Computed values

1. NiO₄Zn₂ in Imma: HSE06 density of states within about 0.4 eV of the Fermi level 0.012 states/eV per atom
2. Ta4CoP in P4/mcc, (101) surface, 5.7 Å film: r²SCAN+rVV10 work function 4.2 eV
3. C₂InNb₄Si in P6̄m2, neutral niobium on the indium site, 32-atom cell, from the pure elements: r2SCAN formation energy 0.8 eV
4. AgCa₃Mg₂ in P4/mmm, (1 1 0) facet, 7.9 Å film: r2SCAN surface energy 0.6 J/m2
5. H₂ILiSe in Pmma, neutral lithium self-interstitial, 40-atom cell: PBEsol net spin moment of the cell 1 μB, largest spin moment on one atom 0.063 μB
6. Bi₂FeO₆Sn in P2₁/c, (0 1 0) facet, 9.0 Å film: r2SCAN surface energy 0.7 J/m2
7. Ga₅Mn in I4/mcm, zinc replacing gallium (9-fold site), 1 in 20: HSE06 density of states within about 0.4 eV of the Fermi level 0.342 states/eV per atom, spin polarisation near the Fermi level -35.98 %, net spin moment of the cell 12.57 μB, largest spin moment on one atom 3.499 μB
8. As₄Cd₂Ge in Pnma, molybdenum replacing cadmium, 1 in 8: PBEsol+SOC (remark: doubtful: the moment doesn't fit the electron count, so bands are partly filled on this k-mesh) net spin moment of the cell 1.278 μB, largest spin moment on one atom 0.950 μB, largest orbital moment on one atom, in size 0.010 μB
9. Ag₃Pt in I4/mmm, (1 0 0) facet, 6.1 Å film: HSE06 work function 4.5 eV
10. CrNbRuTa in P4mm, (1 1 0) facet, 10.9 Å film: r2SCAN (remark: doubtful: the cells may be in different spin or electronic states, so their differences needn't come from the stated change) surface energy 3.0 J/m2
11. CaO₄Ti₂ in Cmcm, rhenium replacing titanium, 1 in 12: r2SCAN density of states within about 0.4 eV of the Fermi level 0.391 states/eV per atom
12. double perovskite Cl₆Cs₂NaSb: r2SCAN lattice constant a 10.78 Å; vs observed: a = 10.778 Å (X-ray powder diffraction)
13. AgIrMoW in Pmm2, (0 1 0) facet, 6.7 Å film: v2-sregTM work function 5.0 eV
14. delafossite CuInO₂, iridium replacing indium, 1 in 7: HSE06 calculated widest gap near the Fermi level 1.714 eV, calculated gap between filled and empty levels 1.714 eV
15. Na2AgAsS4 in Pmn21: mTASK onset of strong absorption (10 per μm) 3.060 eV, reflectance at 589 nm 12.51 %, refractive index at 589 nm 2.095, refractive index at 193 nm 1.855, extinction coefficient at 193 nm 0.838
16. PS₄Sc₄ in I4/m, (1 1 0) facet, 11.5 Å film: MACE-MPA-0 (machine-learned potential) surface energy 0.9 J/m2